First-principles data

compound  space group  case  functional  remark  result  experiment
C15 LaNi2  Fd-3m  -  PW91  -  electronic density of states near the Fermi level (within about 0.2 eV) 0.574 states/eV per atom  -
cubic CdZnIn4O8  F-43m  +1.5% uniaxial strain along [001]  r2SCAN meta-GGA  -  volume per atom 13.5 Å^3/atom  -
BiSbSe2Te  R3m  +1.5% biaxial strain in the (0001) plane, other dimensions held  PBE+D3(BJ)  -  strain energy Es 4.160 meV/atom; mean in-plane normal stress in the tension-positive convention 1.505 GPa  -
orthorhombic FePdB  Ima2  -  DFT (PBEsol)  -  theoretical density 9.304 g/cm3; mean nearest-neighbour distance 2.212 angstrom; a 4.518 angstrom; cell length b 5.288 angstrom; lattice parameter c 5.172 angstrom; average distance from the Pd site to its 15 nearest neighbors 2.609 angstrom  -
rhombohedral ScInN2  R-3m  -  DFT-LDA  -  electron effective mass m* 0.69 m0  -
cubic WO3  Pm-3m  -  GW (G0W0@PBE)  -  calculated lowest direct bandgap 2.288 eV  WO3 (P21/c): smallest direct gap 3.5 eV (direct optical gap, photoelectrochemical)
monoclinic Pb4IBr7  Cm  -  PBE0  -  calculated lowest direct bandgap 4.084 eV  -
CdSnSi2O7  C2  +1.5% biaxial strain in the (001) plane  r²SCAN+rVV10  -  electron effective mass m* 0.36 m0  -
monoclinic Sc4SeTe5  Cm  -  vdW-DF-C09  doubtful: it includes the strain energy of another functional's geometry  E_form -1.18 eV atom⁻¹  -
trigonal Cs2PtC2  P-3m1  -  HSE06@PBE  -  calculated lowest direct bandgap 2.076 eV  -
tetragonal AuZnH2  P4/mmm  -  PET-OMAD-S (machine-learned potential)  doubtful: it relaxed to a cell whose proportions differ from the given one's by over 8%  lowest zone-center optical phonon frequency (negative if imaginary) -525.8 cm^-1  -
ScSbSeTe2  Cm  -  PBE+D3(BJ)  -  E_form -0.68 eV atom⁻¹  -
Li2AsPS6  Cm  +3% biaxial strain in the (100) plane, other dimensions held  r2SCAN meta-GGA  doubtful  hole effective mass (harmonic mean over directions) 1.096 m0  -
monoclinic ScAlIn2N4  P2/m  +2% biaxial strain in the (001) plane  DFT (PBE)  -  d_max from In to its first coordination shell 2.438 angstrom; perpendicular strain ε⊥ along the (001) normal -1.032 %  -
cubic HfO2  Fm-3m  -  DFT (PBE)  -  volume per atom 11.0 Å^3/atom  volume 11.15 Å³/atom (diffraction)
rhombohedral CdHgSSe  R3m  -3% biaxial strain in the (0001) plane  SCAN  -  volume per atom 26.3 Å^3/atom  -
rock-salt LiBr  Fm-3m  -  r2SCAN meta-GGA  -  volume per atom 20.6 Å^3/atom  volume 20.81 Å³/atom (diffraction)
2H-MoTe2  P63/mmc  +1.5% biaxial strain in the (0001) plane  rev-vdW-DF2  -  calculated Eg 0.63 eV  unstrained MoTe2 (2H, P63/mmc): band gap 0.88 eV (300 K, infrared measurement at ambient conditions)
half-Heusler MgAuSn  -  -  PET-OMAD-S (machine-learned potential)  -  GH 30.82 GPa; isotropic Young's modulus in the Voigt–Reuss–Hill (VRH) scheme 80.93 GPa; stiffness matrix element C11 104.7 GPa; stiffness matrix element C12 55.63 GPa; stiffness matrix element C44 35.89 GPa; Poisson's ratio (Voigt–Reuss–Hill average) 0.313  -
cubic Mg3ZnTe4  P-43m  -  DFT (PBE)  -  a 6.428 angstrom; theoretical density 4.055 g/cm3; mean nearest-neighbour distance 2.744 angstrom; minimum first-shell coordination distance d_min of Mg 2.811 angstrom; d_max from Mg to its first coordination shell 2.811 angstrom  -
tetragonal SrVO2Se  P4/mmm  -  PW91  -  calculated Eg 0.00 eV  -
theta-TaN  -  +1.5% biaxial strain in the (0001) plane, other dimensions held  PBE+SOC  -  electronic density of states near the Fermi level (within about 0.2 eV) 0.023 states/eV per atom  -
CsCl-type TlI  -  -  LDA (VWN)  doubtful: it includes the strain energy of another functional's geometry  ΔE (vs. Cmcm phase) 20.49 meV/atom  -
TaW2Mo2C5  P3m1  +4.5% shear strain between [0001] and [1-100]  r²SCAN+SOC  -  electronic density of states near the Fermi level (within about 0.4 eV) 0.275 states/eV per atom  -